* MgScPdNi (space group F-43m): PET-OMat-S (machine-learned potential) polycrystalline longitudinal elastic wave velocity v_l 4.884 km/s, transverse acoustic velocity v_T in polycrystalline form 2.285 km/s, θ_D from elastic constants 303.0 K
* C18H12Br4 (space group P-1), 2 GPa: r2SCAN+D3(BJ) (remark: without LO-TO splitting) highest-frequency Γ mode without LO–TO splitting 3227 cm^-1
* MnRhCoSi (space group F-43m), -3% biaxial strain in the (001) plane: PBEsol net magnetic moment μ 1.19 Bohr magnetons per atom
* C8H6N2O2S4 (space group P-1), 1.5 GPa: HSEsol computed energy gap 1.69 eV
* Ta2Ru4CoNi (space group P4/mmm), ε_[001] = -2%, uniaxial: mBEEF (remark: doubtful) energy relative to the unstrained structure 3.111 meV/atom
* CaNbVO6 (space group P-1), P-1 ordered phase, 67% dissimilar pairs: HLE17 median of the optical transition energies 5.794 eV
* calcium scandium oxide (CaSc2O4) (space group Pnma), [100]–[010] shear strain: +1.8%: PBEsol computed energy gap 3.44 eV
* Hf2TiVO8 (space group Pmm2), at 4.5 GPa: HSE06 largest atomic spin magnetic moment 0.980 Bohr magnetons
* UVC2 (space group Pnma), ε_[001] = +1.5%, uniaxial: PET-OMat-S (machine-learned potential) energy relative to the unstrained structure 2.575 meV/atom, σ (uniaxial, tension positive) 4.761 GPa
* HfTiTe4 (space group P2/m): r2SCAN+D3(BJ) volumetric mass density 7.077 g/cm3, ⟨d_NN⟩ 2.800 Å, a 6.628 Å, lattice parameter b 3.881 Å, lattice constant c 6.720 Å, angle between the a and c axes of the conventional cell 90.03 ° [measured: c = 6.578 Å (X-ray diffraction, on the paper's own axes)]
* SrCa4Ag5 (space group P4/mmm), -0.5% biaxial strain in the (001) plane: PBEsol V/N 24.8 Å^3/atom
* Ag2TeBr6 (space group R-3), R3 ordered phase, 33% dissimilar pairs: rev-vdW-DF2 heat of formation -0.40 eV atom⁻¹
* AgZrPO5 (space group C2/c): r2SCAN a 7.151 Å, lattice parameter b 8.734 Å, lattice constant c 7.649 Å, volumetric mass density 4.837 g/cm3, ⟨d_NN⟩ 1.741 Å, angle between the a and c axes of the conventional cell 117.0 °
* LiCaCl3 (space group Cmc2_1), [001]–[010] shear strain: +3.38%: LDA energy relative to the unstrained structure 1.000 meV/atom, shear stress τ 0.467 GPa
* MgTiCdGa (space group Pmmm), -1.5% equibiaxial strain in (010): r2SCAN V/N 17.4 Å^3/atom
* CuAg4Zn4 (space group I4/mmm): MACE-MPA-0 (machine-learned potential) C44 44.33 GPa, Poisson's ratio ν_H in the Hill approximation 0.361, polycrystalline longitudinal elastic wave velocity v_l 3.675 km/s, transverse acoustic velocity v_T in polycrystalline form 1.714 km/s, θ_D from elastic constants 229.7 K
* KPtF3 (space group Pm-3m): PBEsol K_0 83 GPa
* CoNiAl (space group P3m1): PBEsol volumetric mass density 6.801 g/cm3, ⟨d_NN⟩ 2.431 Å, a 2.602 Å, lattice constant c 12.04 Å, mean distance between the nickel site and the 12 closest atoms 2.530 Å
* lutetium oxide fluoride (LuOF) (space group R-3m): HSE06+BSE (remark: doubtful) binding energy E_b of the lowest-energy direct exciton 0.952 eV, refractive index n at 589 nm with electron-hole interaction 1.895
* Fe2Li6CuAg (space group Cm): PET-OMat-S (machine-learned potential) heat of formation 0.09 eV atom⁻¹
* CdI2-type tin(IV) selenide: LDA (remark: doubtful: it relaxed to a cell whose proportions differ from the given one's by over 8%) V/N 24.4 Å^3/atom [measured: volume 25.74 Å³/atom (diffraction)]
* NbRu (space group P4/nmm): MS-B86bl density of states within about 0.2 eV of the Fermi energy 0.934 states/eV per atom
* Cs4Sn2Cl4IBr3 (space group Amm2): PBEsol (remark: without LO-TO splitting) highest-frequency Γ mode without LO–TO splitting 240 cm^-1
* molybdenum(IV) chloride (MoCl4) (space group Cmmm): BEEF-vdW V/N 26.9 Å^3/atom
* IrNiSi (space group P4/nmm), at 1.5 GPa: r2SCAN density of states within about 0.2 eV of the Fermi energy 0.762 states/eV per atom
* Ru3Al5 (space group C2/m), lattice fixed to that of Ni3Al5: optPBE-vdW density of states within about 0.2 eV of the Fermi energy 0.509 states/eV per atom
* chalcopyrite silver aluminum diselenide (space group I-42d), ε_[001] = -0.5%, uniaxial: PBEsol strong optical absorption onset E_onset at 10 μm⁻¹ 2.668 eV, reflectance (589 nm) 26.23 %, refractive index at 589 nm 3.082, absorption index k at 589 nm 0.218, refractive index at 193 nm 2.017, absorption index k at 193 nm 2.061 [measured: unstrained AgAlSe2 (chalcopyrite, I-42d): refractive index 2.47]
* LaY3Hf4O14 (space group R-3m): HSE06 computed energy gap 5.22 eV
* PtCu3Al (space group Imm2): r2SCAN+D3(BJ)-ATM density of states within about 0.2 eV of the Fermi energy 0.296 states/eV per atom
* Ag4Al3 (space group I4mm), +1.2% equibiaxial strain in (001): PET-OMAD-S (machine-learned potential) V/N 16.4 Å^3/atom
* La2In2Ge2O (space group I4/mmm): PBEsol K_0 68 GPa
* Ru4Ni (space group Immm): MS-B86bl (remark: doubtful: it includes the strain energy of another functional's geometry) heat of formation 0.12 eV atom⁻¹